Formula	Space group	System	Functional	Remark	Result	observed
Na2Mn(SO4)F2	P-1	-	r²SCAN	-	cell volume per atom 12.1 A^3/atom	-
RuO(PO4)	C2/c	-	a test of r2SCAN's magnetic order (no splitting calculated)	-	mean AM spin splitting at the HSE06 level 0.000 eV	-
Ti4VOs2Cu	P4/mmm	-	r²SCAN	-	density ρ 9.67 g/cm3; cohesive energy per atom 5.90 eV/atom; D(E<sub>F</sub>) 0.63 per eV per atom	-
fluorite-type CoH<sub>2</sub>	-	-	r²SCAN	-	cell volume per atom 5.6 A^3/atom	-
V5O6	P-1	-	r2SCAN+U	-	rigidity modulus 99.9 GPa; Young's modulus of elasticity 251 GPa	-
orthorhombic CsLuMgTe<sub>3</sub>	No. 63	-	GGA-PBE	-	ΔE<sub>f</sub> -1.20 eV/atom	-
tetragonal SiTa<sub>2</sub>	No. 129	-	r²SCAN	-	cell volume per atom 16.4 A^3/atom	-
NaSr2NI2	P-3m1	-	HSE	-	calculated E<sub>g</sub>^dir 2.99 eV	-
tetragonal Sb<sub>2</sub>SrZn	No. 129	-	r2SCAN+rVV10	-	rigidity modulus 21.1 GPa; Young's modulus of elasticity 54.7 GPa	-
tetragonal RbS<sub>2</sub>Tb	No. 140	-	r2SCAN+rVV10	-	density ρ 4.44 g/cm3; E<sub>hull</sub> (compound itself excluded from the hull) 284 meV atom⁻¹	-
cubic AlNiSi	No. 216	-	the RPA on formation and cohesion (on PBE's orbitals)	-	RPA energy of formation ΔE<sub>f</sub> -0.45 eV/atom; E<sub>coh</sub> (RPA) 4.33 eV/atom	-
monoclinic O<sub>7</sub>P<sub>4</sub>	No. 9	-	r2SCAN+D4	-	net spin moment 0.00 μ_B/atom	-
TiRhGa	P63/mmc	-	r²SCAN	-	maximum magnetic moment on an individual atom 0.51 μB; J<sub>s</sub> 0.00 T; Fermi-level spin polarization magnitude 0.0 %; ferromagnetic stabilization energy relative to the lowest competing magnetic order -42 meV per magnetic atom	-
CaRu2Os2B4	P-4	-	GGA-PBE	-	compression modulus 227 GPa	-
LiLuS2	R-3m	-	an optimally tuned hybrid (PBE-based)	-	tuned amount of Fock exchange in the short range 30.9 %; position variance ⟨r²⟩ − ⟨r⟩² of the tuning Wannier function 2.20 Å²	-
monoclinic C<sub>2</sub>Na<sub>2</sub>O<sub>4</sub>	No. 14	-	HSE06, of the electrons alone, at long wavelengths	-	optical refractive index 1.479; birefringence magnitude 0.160	refractive index 1.415 (at 589 nm, least principal value)
rhombohedral RbTe<sub>2</sub>Y	No. 166	-	GGA-PBE	-	net spin moment 0.00 μ_B/atom	-
tetragonal F<sub>2</sub>OTe	No. 76	gap: HSE06, wavelength: 589, thickness: 500	r2SCAN+rVV10	-	calculated Kane energy at the minimum direct band gap 1.24 eV	-
CsSnBr3	P-1	-	r2SCAN+rVV10	-	ΔE<sub>f</sub> -1.35 eV/atom	-
tetragonal Cl<sub>2</sub>CrITl	No. 87	-	GGA-PBE	-	net spin moment 0.00 μ_B/atom	-
ScZrGe2	Amm2	-	GGA-PBE	-	net spin moment 0.00 μ_B/atom	-
HgTa2S6	C2/m	-	r²SCAN	-	density ρ 6.81 g/cm3; E<sub>hull</sub> (compound itself excluded from the hull) 20 meV atom⁻¹; cohesive energy per atom 4.64 eV/atom	-
trigonal FeLiO<sub>6</sub>Si<sub>2</sub>	No. 145	-	r2SCAN+U	-	density ρ 1.38 g/cm3; E<sub>hull</sub> (compound itself excluded from the hull) 170 meV atom⁻¹	-
tetragonal AgFeMn<sub>2</sub>Se<sub>4</sub>	No. 121	-	HSE	-	calculated band gap E<sub>g</sub> 1.81 eV	-
hexagonal Ba<sub>2</sub>NiO<sub>6</sub>Rh	No. 186	-	r2SCAN+U	-	maximum magnetic moment on an individual atom 1.63 μB; J<sub>s</sub> 0.00 T; ferromagnetic stabilization energy relative to the lowest competing magnetic order -30.3 meV per magnetic atom	-
DyCo3B2	P6/mmm	-	GGA-PBE	4f moments left out	net spin moment 0.00 μ_B/atom	saturation moment per atom 1.267 μB (5 K, SQUID magnetometry)
tetragonal Ba<sub>2</sub>LiN<sub>3</sub>Ti	No. 129	-	r²SCAN	-	cell volume per atom 16.5 A^3/atom	-
trigonal Cl<sub>6</sub>CoPdRb<sub>2</sub>	No. 164	-	r2SCAN+U+rVV10	-	ΔE<sub>f</sub> -1.45 eV/atom	-
orthorhombic Os<sub>6</sub>PdRe<sub>3</sub>	No. 38	-	r²SCAN	-	net spin moment 0.00 μ_B/atom	-
scacchite (MnCl2)	R-3m	double counting: following, kelvin: 600	PBEsol+DMFT at 600 K	-	proportion of states on the magnetic ions at the poorer edge of the DMFT band gap, defined as 0 if the gap is absent or set by a broad band 47 %; mean long-time local moment on manganese in dynamical mean-field theory 4.9 μB	-
rhombohedral LiS<sub>2</sub>V	No. 166	-	r²SCAN	-	density ρ 3.19 g/cm3; cohesive energy per atom 4.39 eV/atom	-
monoclinic Fe<sub>2</sub>N<sub>3</sub>Sr	No. 14	-	r²SCAN	-	ΔE<sub>f</sub> -0.32 eV/atom	-